Calculated properties

DFT-HSE06 predicts that Ho3ScO6 (R-3) (remark: 4f levels left out) has a computed direct band gap of 6.09 eV.
DFT-HSE06 gives Sr5Cu2N4 (P4/ncc) a computed direct band gap of 0.77 eV and a computed SOC-corrected band gap of 0.75 eV.
DFT-HSE06 predicts that Rb2BaNb2O7 (I4/mmm) has a computed direct band gap of 3.26 eV.
DFT-HSE06 gives K2MoF5 (C2/c) a computed direct band gap of 4.04 eV and a computed SOC-corrected band gap of 3.91 eV.
HSE06+D3 gives Cd5SeS4 (R3m) a computed direct band gap of 1.77 eV, a computed SOC-corrected band gap of 1.64 eV, a crystallographic density D_x of 5.08 g/cm3 and an energy relative to the most stable decomposition products of 6 meV per atom.
DFT-HSE06 gives MnPt2Se6 (C2/m) a computed direct band gap of 0.40 eV.
DFT-HSE06 gives HgCdSe2 (I-42d) a computed direct band gap of 0.67 eV and a computed SOC-corrected band gap of 0.54 eV.
As measured, SrZn2P2 (P-3m1) has a smallest direct gap of 1.89 eV (powder, diffuse reflectance) and an optical gap of 1.7 eV (an indirect gap, at an unstated temperature, from a diffuse-reflectance Tauc plot, on a powder). HSE06+D3 predicts that SrZn2P2 (P-3m1) has a computed direct band gap of 1.89 eV, a computed SOC-corrected band gap of 1.43 eV, a crystallographic density D_x of 4.74 g/cm3 and an energy relative to the most stable decomposition products of -109 meV per atom.
Experiment gives LaLuO3 (Pnma) an optical gap of 5.6 eV (at an unstated temperature, on a single crystal). DFT-HSE06 predicts that orthorhombic lanthanum lutetium oxide has a computed direct band gap of 6.39 eV.
DFT-HSE06 predicts that alpha-gadolinium metaborate has a computed direct band gap of 7.53 eV and a computed SOC-corrected band gap of 7.11 eV.
HSE06+D3 predicts that Ag2HgSiTe2Se2 (C2) has a computed direct band gap of 1.07 eV, a computed SOC-corrected band gap of 0.92 eV, a crystallographic density D_x of 6.63 g/cm3 and an energy relative to the most stable decomposition products of 75 meV per atom.
Experimentally, Mn3(BO3)2 (Pnnm) has a density of 3.98 g/cm³ (jimboite). DFT-HSE06 predicts that jimboite (manganese orthoborate) has a computed direct band gap of 4.27 eV, a crystallographic density D_x of 4.09 g/cm3 and an energy relative to the most stable decomposition products of -6 meV per atom.
DFT-r2SCAN gives PbS2 (lead(IV) sulfide) (I4/mcm) a computed direct band gap of 1.03 eV.
DFT-HSE06 gives LaCuCdP2 (P3m1) a computed direct band gap of 1.51 eV and a computed SOC-corrected band gap of 0.55 eV.
DFT-HSE06 gives Rb2K2OI2 (I4/mmm) a computed direct band gap of 2.44 eV.
DFT-HSE06 predicts that HgO2 (mercury peroxide) (C2/m) has a computed direct band gap of 2.88 eV, a computed SOC-corrected band gap of 2.07 eV, a crystallographic density D_x of 7.80 g/cm3 and an energy relative to the most stable decomposition products of 324 meV per atom.
DFT-HSE06 gives CdSb4Se7 (P-3m1) a computed direct band gap of 0.48 eV and a computed SOC-corrected band gap of 0.37 eV.
Measurements on SnSe2 (P-3m1) find a smallest direct gap of 1.62 eV (optical measurement). DFT-HSE06 gives 1T-SnSe2 (P-3m1) a computed direct band gap of 1.52 eV.
DFT-HSE06 predicts that KFeH4P4O14 (P-1) has a computed direct band gap of 4.42 eV.
DFT-HSE06 predicts that TaNb2O7F (Cmm2) (no spin) has a computed direct band gap of 4.58 eV and a crystallographic density D_x of 6.20 g/cm3.
DFT-HSE06 gives Cu2InAlTeS3 (P1) a computed direct band gap of 1.70 eV.
DFT-HSE06 predicts that ordered Sn0.25Ge0.25Si0.5 (I-42d) has a computed direct band gap of 1.20 eV and a computed SOC-corrected band gap of 0.97 eV.
In the lab, LiTaO3 (R3c) shows a smallest direct gap of 4.9 eV (298 K) and a density of 7450 kg/m³ (single crystal, trigonal 3m). r2SCANh predicts that LiTaO3 (lithium tantalate) (P-1) (no spin) has a computed direct band gap of 4.71 eV and a crystallographic density D_x of 7.10 g/cm3.
DFT-HSE06 predicts that Na2CdF4 (Pbam) has a computed direct band gap of 6.21 eV and a computed SOC-corrected band gap of 6.11 eV.
DFT-HSE06 gives HgGa2O4 (Fd-3m) a computed direct band gap of 2.25 eV.
DFT-HSE06 gives Li3CuO3 (P42/mnm) a computed direct band gap of 3.09 eV.
DFT-HSE06 predicts that Ba3BiP (P21/c) has a computed direct band gap of 1.17 eV and a computed SOC-corrected band gap of 0.84 eV.
DFT-HSE06 predicts that Ba4In6O13 (Iba2) has a computed direct band gap of 1.63 eV.
DFT-HSE06 gives MgGaAlO4 (Imma) a computed direct band gap of 5.30 eV.
DFT-HSE06 predicts that Ba3ZrNb2O9 (P63/mmc) has a computed direct band gap of 1.69 eV, a computed SOC-corrected band gap of 1.37 eV, a crystallographic density D_x of 6.37 g/cm3 and an energy relative to the most stable decomposition products of 12 meV per atom.
DFT-HSE06 predicts that AgInTeSe (I212121) has a computed direct band gap of 0.94 eV and a computed SOC-corrected band gap of 0.77 eV.
DFT-HSE06 predicts that Na2AuAs (Cmcm) has a computed direct band gap of 0.82 eV and a computed SOC-corrected band gap of 0.50 eV.